Within r²SCAN, trigonal In2Ga2As3Bi in P3m1 is found to have a volume of 28 Å³ per atom.

anatase TiO2 in I41/amd (-2.4% uniaxial strain along [001]) was studied in Buckingham (force field), where its energy relative to the unstrained cell equals 3.534 meV/atom and its uniaxial stress, positive in tension equals -4.191 GPa.

In experiments on unstrained Fe2C (ε), the saturation moment per atom is 1.15 μB. eta carbide (Fe2C) (-1.5% isotropic strain within the (100) plane) was studied in BLYP, where its net moment equals 1.0 μB per atom.

Within AM05, cubic Ti3Mn in Pm-3m is found to have a density of states within about 0.2 eV of the Fermi level of 1.700 states/eV per atom, a mean Fermi velocity of 2.810 10⁵ m/s, a spin polarisation near the Fermi level of 0.34 % and a largest spin moment on one atom of 2.195 μB.

Within PBE, rhombohedral AlInO3 in R3c (under an applied pressure of 10 GPa) is found to have a calculated band gap of 2.5 eV.

Within PBEsol, Ru3Pd2Ge2Si3 in Cmmm (at 3 GPa) (remark: doubtful) is found to have a density of states within about 0.2 eV of the Fermi level of 0.306 states/eV per atom.

Within PBE0@PBE, HfSi5N8 in Pm is found to have a calculated smallest direct gap of 5.071 eV.

YScGa4N6 in Cm (+1.6% biaxial strain in the (100) plane) was studied in GW (G₀W₀@PBE), where its calculated band gap equals 3.5 eV.

Within PW91, C14 Be2Fe in P63/mmc (remark: doubtful: it includes the strain energy of another functional's geometry) is found to have an energy of formation of -0.3 eV per atom.

A sheet of SnGeO2 (+2.4% uniaxial strain along a shortest lattice vector, other dimensions held) was studied in PBE, where its electron affinity equals 2.5 eV.

Within WC, a sheet of HfS2 is found to have a calculated smallest direct gap of 1.963 eV.

Within r²SCAN, orthorhombic Al2In2BiAs2Sb in Pmm2 (under uniaxial strain of -1% in the [010] direction) is found to have a volume of 29 Å³ per atom.

hexagonal Ba3Fe2WO9 in P63mc was studied in PBE+U, where its largest spin moment on one atom equals 4.220 μB.

In experiments on unstrained SiC (8-layer polytype, P63mc), the volume is 10.34 Å³/atom (diffraction). Within PET-OMAD-S (machine-learned potential), 8H-SiC (+1% isotropic strain within the (0001) plane) is found to have a volume of 11 Å³ per atom.

orthorhombic Sr3CaSe4 in Cmmm (-2.4% (001) biaxial strain, out-of-plane dimension fixed) was studied in PBE (remark: without LO-TO splitting), where its top optical phonon equals 202 cm⁻¹.

tetragonal KBa4Bi3O in I4/mcm was studied in r²SCAN+D3(BJ)-ATM, where its elastic constant C33 equals 47.29 GPa, its elastic constant C44 equals 19.59 GPa, its Poisson's ratio (Hill average) equals 0.226, its longitudinal speed of sound in a polycrystal equals 2.891 km/s, its transverse speed of sound in a polycrystal equals 1.720 km/s and its elastic Debye temperature equals 169.1 K.

Ta3VC4 in C2/m (C2/m order) was studied in PBEsol, where its density equals 12.68 g/cm³ and its mean distance to the nearest neighbour equals 2.165 Å.

In the lab, BiFeO3 (perovskite) shows a saturation moment per atom of 0.01 μB (in a saturating field, 5 K, weak ferromagnetism of canted antiferromagnet, epitaxial film, SQUID magnetometry). tetragonal BiFeO3 in P4mm (+4.5% isotropic strain within the (001) plane) was studied in rev-vdW-DF2, where its net moment equals 0.0 μB per atom.

Within PBE, orthorhombic WTiO4 in Cmmm (under uniaxial strain of -1.2% in the [001] direction) is found to have a density of states within about 0.2 eV of the Fermi level of 0.615 states/eV per atom, an energy relative to the unstrained cell of 1.507 meV/atom and a uniaxial stress, positive in tension of -3.523 GPa.

monoclinic Rb4PdPtC4 in C2/m ([010]–[100] shear strain: +4.5%) was studied in rSCAN, where its calculated band gap equals 1.4 eV.

Within PBE, tetragonal Cu2HgSnO4 in I-42m is found to have a density of states within about 0.2 eV of the Fermi level of 0.607 states/eV per atom, a spin polarisation near the Fermi level of -19.71 % and a largest spin moment on one atom of 0.058 μB.

orthorhombic Ga5AlP3As3 in Pmm2 (under uniaxial strain of -2% in the [001] direction) was studied in PBEsol, where its volume equals 21 Å³ per atom.

orthorhombic NiSBr in Pmmn was studied in rev-vdW-DF2, where its density equals 4.736 g/cm³, its mean distance to the nearest neighbour equals 2.294 Å, its lattice constant a equals 3.370 Å, its lattice constant b equals 4.725 Å, its lattice constant c equals 7.516 Å and its mean distance from the Ni site to its 6 nearest neighbours equals 2.343 Å.

Within HSE06, monoclinic Cd2V2O7 in C2/m is found to have a calculated band gap of 3.9 eV.

Within r²SCAN, CdSc2Te4 in I-4 (-4.5% uniaxial strain along [001], other dimensions held) is found to have a hole mass (harmonic mean over directions) of 1.823 m_e, an energy relative to the unstrained cell of 6.927 meV/atom and a uniaxial stress, positive in tension of -1.236 GPa.

Within PBEsol, orthorhombic ZrTiO4 in Cmmm (under uniaxial strain of +0.75% in the [010] direction) is found to have a longest distance from Ti to its first shell of neighbours of 1.996 Å and a mean transverse strain of -0.077 %.

trigonal GaInAs2 in P3m1 was studied in PET-OMAD-S (machine-learned potential), where its volume equals 26 Å³ per atom.

hexagonal AlVO2Se2 in P-6m2 (under an applied pressure of 6 GPa) was studied in LDA+U, where its net moment equals 0.2 μB per atom.

Within LDA, cubic Rb2S is found to have a calculated band gap of 1.9 eV.

Within PBE, rhombohedral In3ScO6 in R-3 (ordering with R-3 symmetry, 50% of pairs unlike) is found to have a density of 6.219 g/cm³, a mean distance to the nearest neighbour of 2.127 Å, a lattice constant a of 5.523 Å and a lattice constant c of 29.43 Å.

trigonal GeBi3SbSe7 in P3m1 was studied in PBEsol (remark: doubtful: it includes the strain energy of another functional's geometry), where its energy of formation equals -0.3 eV per atom.

Within PBE, orthorhombic Y2Co3Al9 in Cmcm is found to have a net moment of 0.0 μB per atom.